Calculated properties

We ran r²SCAN on Lu substituting for Y in Y2Zn2In [P4/mbm] (1 in 12) and found that its lattice constant a is 7.194 Å, its lattice constant c is 4.358 Å, its mean distance from the doped site to its 15 nearest neighbours is 3.359 Å and its change in volume per atom is -0.560 %.
We ran HSE06 on Rh$_3$NiAl$_6$ [P3m1, No. 156] (remark: doubtful: it includes the strain energy of another functional's geometry) and found that its formation energy is -0.92 eV per atom.
We ran optB88-vdW on ordered Cd$_{0.8}$Hg$_{0.2}$S$_{0.8}$Se$_{0.2}$(100) [Imm2, No. 44] (8.3 Å thick) and found that its electron affinity is 4.64 eV.
We ran HSE06 on Si-site Pb (site 8 of 8) in Si$_4$CGe$_3$ [Pmm2, No. 25] (doped with 12.5% lead) and found that its density of states within about 0.4 eV of the Fermi level is 0.106 states/eV per atom.
We ran r²SCAN on Ti-site Y in Ti$_2$Ag [I4/mmm, No. 139] (1-in-18 replacement) and found that its substitution energy is 0.77 eV.
When Sn$_2$PbGeSeTe$_3$ [Pm, No. 6] is calculated with PET-MAD-S 1.6 (machine-learned potential), the transverse speed of sound in a polycrystal is 1.572 km/s and the elastic Debye temperature is 164.6 K.
We ran r²SCAN on O-site N (site 5 of 7) in Mg$_4$Zn$_3$O$_7$ [R3m, No. 160] (doped with 4.76% nitrogen) and found that its lattice constant a is 2.997 Å, its lattice constant c is 51.42 Å, its mean distance from the doped site to its 6 nearest neighbours is 2.127 Å and its change in volume per atom is 0.403 %.
When a neutral vacant Al site (4-fold site) in ordered BaIn$_{2.5}$Al$_{1.5}$ [P$\bar{4}$m2, No. 115] (30-atom cell, chemical potentials of the pure elements) is calculated with SevenNet-0 (machine-learned potential), the formation energy is 0.64 eV.
When Mg-site Ga (site 1 of 2) in ordered Mg$_{0.75}$Cd$_{0.25}$O [Pmn2$_1$, No. 31] (1-in-12 replacement) is calculated with PET-OMat-S+D3(BJ) (machine-learned potential), the substitution energy is 2.09 eV.
When S-site P (site 2 of 6) in ordered Cd$_{0.375}$Zn$_{0.625}$S$_{0.75}$Te$_{0.25}$ [P3m1, No. 156] (1-in-18 replacement) is calculated with r²SCAN, the substitution energy is 2.22 eV.
When a neutral vacant Se site in shandite-type Pd$_3$Pb$_2$Se$_2$ (28-atom cell, chemical potentials of the pure elements) is calculated with r²SCAN, the formation energy is 2.28 eV.
When Cu-site Pd in YScAgCu [P4mm, No. 99] (1-in-8 replacement) is calculated with PET-MAD-S 1.6 (machine-learned potential), the substitution energy is -1.33 eV.
When Co substituting for Ag in AgAlS2 [P3m1] (1 in 9) is calculated with HSE06, the computed widest gap near the Fermi level is 1.892 eV, the computed gap between filled and empty levels is 1.892 eV, the net spin moment of the cell is 2 μB and the largest spin moment on one atom is 1.901 μB. Experiment gives undoped AgAlS2 (I-42d) a band gap of 3.13 eV (single crystal, room-temperature gap).
When VGeSb [P4/nmm, No. 129] is calculated with PET-OMat-S (machine-learned potential), the bulk modulus is 128 GPa.
We ran CAM-B3LYP on S-site Te in BeCu$_2$SiS$_4$ [I$\bar{4}$2m, No. 121] (1-in-20 replacement) and found that its computed widest gap near the Fermi level is 5.373 eV and its computed gap between filled and empty levels is 5.373 eV.
We ran DD-PBE0 on a neutral vacant O site (next to 3 Si) in CdGa$_2$SiO$_6$ [P$\bar{3}$m1, No. 164] (40-atom supercell) and found that its computed widest gap near the Fermi level is 1.995 eV and its computed gap between filled and empty levels is 1.995 eV.
We ran r²SCAN on S-site P (next to 1 Ag and 3 In) in AgInS$_2$ [Pmn2$_1$, No. 31] (1-in-16 replacement) and found that its substitution energy is 0.74 eV.
When SrNi$_2$Ge [P6$_3$/mmc, No. 194] is calculated with PBEsol+DMFT, the largest lasting moment of a d shell in the paramagnet is 0.064 μB and the largest instantaneous moment of a d shell is 0.943 μB.
We ran SevenNet-0 (machine-learned potential) on IrRhNi$_2$(100) [I$\bar{4}$m2, No. 119] (3.6 Å thick) and found that its surface energy is 2.01 J/m².
We ran WC on MgGa$_8$ [I4/mmm, No. 139] and found that its density of states within about 0.4 eV of the Fermi level is 0.389 states/eV per atom.
We ran r2SCAN+D3(BJ) on Sn$_2$O$_3$ [C2/m, No. 12] (remark: doubtful) and found that its hole mass (harmonic mean over directions) is 1.042 m_e.
When Te-site I (next to 3 Mg and 1 Zn) in MgZn$_2$SeTe$_2$ [P3m1, No. 156] (1-in-18 replacement) is calculated with MS-B86bl (remark: doubtful: it includes the strain energy of another functional's geometry), the substitution energy is 0.82 eV.
We ran HSE06 on Al$_4$CO$_4$ [Cmc2$_1$, No. 36] and found that its computed widest gap near the Fermi level is 5.211 eV and its computed gap between filled and empty levels is 5.211 eV.
When a thin (001)-oriented layer of PtCu$_2$ (thickness ~11 Å, Fe replacing the outermost Cu atoms) is calculated with PBEsol+DMFT, the computed band gap is 0.00 eV.
When AgCd$_2$GaS$_4$(100) [I$\bar{4}$2m, No. 121] (5.7 Å thick) is calculated with HSE06, the electron affinity is 4.31 eV.
When ordered ScIn$_{0.5}$Ga$_2$Al$_{0.5}$As$_4$ [Pm, No. 6] is calculated with PBEsol, the computed band gap is 0.48 eV.
We ran LDA on a neutral Se-on-S antisite defect (site 3 of 3) in Zn$_6$S$_5$Se [C2, No. 5] (36-atom cell, chemical potentials of the pure elements) (remark: doubtful: it includes the strain energy of another functional's geometry) and found that its formation energy is 0.38 eV.
When Sn substituting for Al (site 2 of 4) in Ti7Cu3Al4 [P4mm] (25% Sn) is calculated with LAK, the density of states within about 0.4 eV of the Fermi level is 0.922 states/eV per atom.
When CaYAuSn [F$\bar{4}$3m, No. 216] is calculated with HSE06, the density of states within about 0.2 eV of the Fermi level is 0.286 states/eV per atom and the mean Fermi velocity is 5.752 10⁵ m/s.
When Si-site Pt in SiN$_2$ [Pa$\bar{3}$, No. 205] (1-in-8 replacement) is calculated with r²SCAN, the lattice constant a is 4.501 Å, the mean distance from the doped site to its 6 nearest neighbours is 2.021 Å and the change in volume per atom is 4.103 %.
When Zr$_2$ZnPd$_8$Ag [I4mm, No. 107] (middle impurity pair) is calculated with r²SCAN (remark: doubtful: the result may have an error that comes from the set-up or the analysis), the interaction energy of the pair (negative for attraction) is -0.816 eV.
When ordered OsOBr$_{0.5}$Cl$_{1.5}$ [C2, No. 5] is calculated with LDA, the formation energy is -1.13 eV per atom.